With GW (G₀W₀@PBE), we obtain for Ga3InSe2S2 (space group P3m1) (under 1.5 GPa) a calculated E_g^dir of 1.880 eV. With DFT (PBEsol), we obtain for Sn2GeSi3N8 (space group Pm) (+3.6% biaxial strain in the (001) plane, other dimensions held) a calculated E_g^dir of 1.546 eV. Calculations on AlGa2InO6 (space group R3) (biaxially strained by +3% in the (0001) plane) with HSE06@PBE yield a calculated E_g^dir of 3.544 eV. With PBE0@PBE, we obtain for ZnHgCd2Se4 (space group Cm) (biaxially strained by +2% in the (001) plane) a calculated E_g^dir of 1.259 eV. Calculations on GeSi3O8 (space group C2/m) (+2.25% biaxial strain in the (010) plane) with HSE06 hybrid DFT yield a calculated E_g^dir of 5.347 eV. With DFT-LDA, we obtain for 3R-molybdenum(IV) selenide (biaxially strained by +1% in the (0001) plane) a calculated E_g^dir of 1.387 eV. Experimentally, unstrained MoSe2 (P63/mmc) has a smallest direct gap of 1.47 eV (single crystal, optical absorption). Calculations on Al3Ga3In2N8 (space group Pm) (+1% equibiaxial strain in (100), other strain components zero) with PBE0@PBE yield a calculated E_g^dir of 3.231 eV. With HSE06@PBE, we obtain for NbTaLi2O6 (space group R3) (+1.6% uniaxial deformation along [11-20]) a calculated E_g^dir of 5.441 eV. With GW (G₀W₀@PBE), we obtain for tetragonal lead(II) titanate (space group P4mm) (biaxially strained by +1.6% in the (001) plane) a calculated E_g^dir of 3.589 eV. Calculations on KMgAs (space group P4/nmm) with r²SCAN0 yield a calculated E_g^dir of 3.069 eV. Calculations on strontium titanium trioxide (space group Amm2) with DFT (PBEsol) yield a calculated E_g^dir of 2.254 eV. When SrTiO3 (cubic perovskite, Pm-3m) is measured, the smallest direct gap is 3.75 eV. With HSEsol, we obtain for InScN2 (space group R-3m) a calculated E_g^dir of 2.381 eV.